Task: estimate the PET-OMat-S (machine-learned potential) result for the Ti-Ta-W compound Ti2TaW3 (P3m1) ((0001) plane strained biaxially by -0.8%).
Answer: volume per atom 16.4 Å³/atom

Q: What does PET-OMat-S (machine-learned potential) give for δ3-molybdenum mononitride ((0001) plane strained biaxially by +0.75%)?
A: The volume per atom is 10.2 Å³/atom.
Experiment gives unstrained MoN (P63mc) a volume of 10.01 Å³/atom (diffraction).

Task: estimate the DFT-r2SCAN result for dinickel boride (I4/mcm).
Answer: volume per atom 8.5 Å³/atom
As measured, it has a volume of 8.82 Å³/atom (diffraction).

Task: estimate the DFT-PBE result for bcc tantalum metal (under 12 GPa pressure).
Answer: volume per atom 17.2 Å³/atom
When Ta (Im-3m) at ambient pressure is measured, the volume is 18.06 Å³/atom (diffraction).

Task: estimate the MACE-MPA-0 (machine-learned potential) result for Sr2TiTaO6 (strontium titanium tantalum oxide) (P4/mmm).
Answer: volume per atom 12.9 Å³/atom

Task: estimate the DFT (LDA) result for zirconium diselenide (I41/amd).
Answer: volume per atom 24.7 Å³/atom

Q: What does DFT-PBE give for the Rh-Cu-Al compound RhCuAl4 (Cmmm) (under 5 GPa pressure)?
A: The volume per atom is 16.1 Å³/atom.

Q: What does DFT (LDA) give for ScYN2 (scandium yttrium nitride) (R-3m)?
A: The volume per atom is 12.5 Å³/atom.

Q: What does vdW-DF-C09 give for K2TaNbO6 (P4mm)?
A: The volume per atom is 12.7 Å³/atom.

Q: What does SevenNet-l3i5 (machine-learned potential) give for InGaS3 (indium gallium sulfide) (R32) ((0001) plane strained biaxially by +0.8%)?
A: The volume per atom is 21.1 Å³/atom.

Task: estimate the DFT-PBE result for the Ta-Co-Ga compound Ta2Co3Ga (P63/mmc).
Answer: volume per atom 13.2 Å³/atom

Task: estimate the PET-OMat-S (machine-learned potential) result for FeCrO3 (R32).
Answer: volume per atom 10.4 Å³/atom